With LDA, we obtain for calcium tin telluride (Ca2SnTe3) in Immm, No. 71 (+2% uniaxial strain along [010], other dimensions held) a computed lowest direct band-gap energy E_dir of 1.237 eV.
Calculations on Ba4H4IBr3 in I4mm with SCAN+rVV10 yield a computed lowest direct band-gap energy E_dir of 3.389 eV.
Calculations on beryllium lithium vanadium oxide (BeLiVO4) in I-4, No. 82 with HSE06 yield a computed lowest direct band-gap energy E_dir of 5.367 eV.
With r²SCAN, we obtain for Ba3P2 in P-3m1 a computed lowest direct band-gap energy E_dir of 0.716 eV.
Calculations on yttrium scandium indium nitride (YScIn2N4) in P4mm, No. 99 (-2% uniaxial strain along [001]) with HSE06 yield a computed lowest direct band-gap energy E_dir of 1.756 eV.
Calculations on Sc2InAl2N5 in C2/m (+2% biaxial strain in the (001) plane) with HISS yield a computed lowest direct band-gap energy E_dir of 3.785 eV.
With HSE06, we obtain for chalcopyrite MgP2Si in I-42d, No. 122 (at 0.5 GPa) a computed lowest direct band-gap energy E_dir of 1.992 eV. In the lab, MgP2Si (chalcopyrite, I-42d) at ambient pressure shows a band gap of 2.34 eV (UV-vis-NIR transmittance).
Calculations on Cl2Cs2I2Sn in I4/mmm, No. 139 with HSE06 yield a computed lowest direct band-gap energy E_dir of 2.165 eV. Experimentally, it has an optical gap of 2.62 eV (powder, diffuse reflectance).
Calculations on ordered LiMg0.5Hg0.5F3 in R3, No. 146 with HSE06 yield a computed lowest direct band-gap energy E_dir of 5.097 eV.
With HSE06, we obtain for AsGa3P2 in Pmn21, No. 31 a computed lowest direct band-gap energy E_dir of 2.040 eV.
With HSE06, we obtain for Rb3LaCl6 in C2/m a computed lowest direct band-gap energy E_dir of 6.457 eV.
With HSE06, we obtain for In2Al3As2Sb3 in R3m (-3% biaxial strain in the (0001) plane) a computed lowest direct band-gap energy E_dir of 1.028 eV, a strain energy E_s of 21.44 meV atom⁻¹ and an average in-plane stress (σ_xx + σ_yy)/2 (tensile > 0) of -4.106 GPa.